First-principles data

At the DFT-PBE level, hexagonal diamond Si (biaxially strained by -1% in the (10-10) plane) shows an energy relative to the unstrained cell of 2.692 meV/atom and a mean in-plane stress, positive in tension of -2.143 GPa.
According to MACE-MPA-0 (machine-learned potential), LaPbAlHfO6 in F-43m (remark: without LO-TO splitting) has a highest zone-center phonon frequency of 776 cm⁻¹.
At the SevenNet-0 (machine-learned potential) level, RuNi3CuAl5 in P4mm shows a formation energy of -0.62 eV per atom.
According to DFT-PBE, Ba2TiSnO6 in P4/mmm (-0.75% biaxial strain in the (001) plane) has a volume of 13.8 Å³ per atom.
In experiments on unstrained MgGeO3 (C2/c), the volume is 10.88 Å³/atom (293 K, diffraction). At the PBE+D3 level, perovskite MgGeO3 in Pnma (-3% strain applied along the [001] axis) shows a volume of 9.5 Å³ per atom.
According to PBE0, ordered Ge0.5Si2.5N4 in Pm (biaxially strained by -2.4% in the (100) plane) has a computed band gap of 6.47 eV.
Measurements on unstrained Ti0.5Zr0.5O2 (alloy, Pbcn) find a band gap of 3.65 eV (diffuse reflectance at room temperature). At the DFT-r2SCAN level, ordered Ti0.5Zr0.5O2 in Pmmn (fixed HfZrO4 cell) shows a computed smallest direct gap of 2.524 eV.
At the DFT-PBE level, Sn4Ge3Si3 in Imm2 shows a longest distance from Si to its first shell of neighbours of 2.625 Å.
According to DFT-r2SCAN, ordered W0.6Mo0.4N in Cm (biaxially strained by -0.5% in the (100) plane) has a volume of 10.1 Å³ per atom.
At the optB88-vdW level, CdI2-type MgI2 (biaxially strained by -0.8% in the (0001) plane) shows a lowest optical phonon at the zone centre (negative if imaginary) of 66.16 cm⁻¹.
According to DFT-PBEsol, ordered PbTe0.75Se0.25 in R3m has a bulk modulus of 39 GPa.
At the GFN1-xTB (tight binding) level, B5N2As3 in Imm2 shows a volume of 10.0 Å³ per atom.
Experimentally, LiTaO3 (hexagonal, R3c) has a formation enthalpy of -1419.2 kJ/mol (298 K). According to r²SCAN+D3(BJ), LiTaO3 in R-3c has a formation energy of -2.95 eV per atom.
At the DFT (LDA) level, VNbO4 in I-4m2 (ε_biax = +1% in the (100) plane, all other strains zero) shows a density of states within about 0.2 eV of the Fermi level of 0.640 states/eV per atom, a spin polarisation near the Fermi level of 89.77 % and a largest spin moment on one atom of 1.552 μB.
At the rVV10 level, FePS3 in C2/m (remark: not the ground state) shows a computed smallest direct gap of 0.367 eV.
According to DFT-PBE, MnFeCoPd in Amm2 (biaxially strained by -3% in the (001) plane) has a longest distance from Mn to its first shell of neighbours of 3.053 Å and a strain normal to the (001) plane of 2.353 %.
At the PBE0 level, Sc2TaBiO8 in I-4 shows a computed band gap of 3.79 eV.
According to MACE-MPA-0+D3(BJ) (machine-learned potential), K2CdH2Br2 in P4/mmm (remark: without LO-TO splitting) has a highest zone-center phonon frequency of 927 cm⁻¹.
At the revPBE level, ZrC in P63/mmc (NiAs-type before relaxation) (remark: doubtful: it includes the strain energy of another functional's geometry) shows an energy relative to the rocksalt structure of 543.2 meV/atom.
According to DFT (LDA), Co2AlPb2 in P-3m1 (remark: doubtful) has a lattice constant c of 6.564 Å.
Measurements on unstrained TiO2 (rutile, P42/mnm) find a band gap of 3.03 eV (bulk). At the DFT-PBEsol level, rutile TiO2 (+3% strain applied along the [110] axis) shows a computed band gap of 1.85 eV.
According to r²SCAN+SOC, MgZnNI in R3m (at a pressure of 8 GPa) has a volume of 15.6 Å³ per atom.
In the lab, unstrained Nb3Sb (Pm-3n) shows a volume of 18.19 Å³/atom (diffraction). At the DFT-PBE level, Cr3Si-type Nb3Sb (biaxially strained by -3.6% in the (001) plane) shows a volume of 17.8 Å³ per atom.
According to PW91, SnGeCO in P3m1 (remark: doubtful) has a density of states within about 0.2 eV of the Fermi level of 0.069 states/eV per atom.
According to DFT-PBE, Fe5Au4Ag in Imma has a largest spin moment on one atom of 2.940 μB.
At the DFT-PBE level, SnGe5N8 in Pm (remark: doubtful) shows a hole mass (harmonic mean over directions) of 8.713 m_e.
According to DFT-PBEsol, PdPt3 in Pm-3m has a volume of 14.9 Å³ per atom.
According to DFT (LDA), InAl2P3 in I-4m2 (fixed InAl2As3 cell) (remark: without LO-TO splitting) has a highest zone-center phonon frequency of 389 cm⁻¹.
At the PET-MAD-S 1.6 (machine-learned potential) level, TaWCo6 in P-6m2 shows a volume of 11.4 Å³ per atom.
According to revTPSS, TaTi3Si4 in Pmmm (+2% uniaxial strain along [001]) has a density of states within about 0.2 eV of the Fermi level of 0.535 states/eV per atom.
At the PET-OMat-S (machine-learned potential) level, ordered Mg0.5Cd0.5S in R-3m (biaxially strained by -0.75% in the (0001) plane) shows an energy relative to the unstrained cell of 0.929 meV/atom and a mean in-plane stress, positive in tension of -1.028 GPa.
According to DFT (LDA), ordered Si0.5Sn0.5 in Pmma (ε = -3% along [010], all other strain components zero) (remark: without LO-TO splitting) has a highest zone-center phonon frequency of 420 cm⁻¹.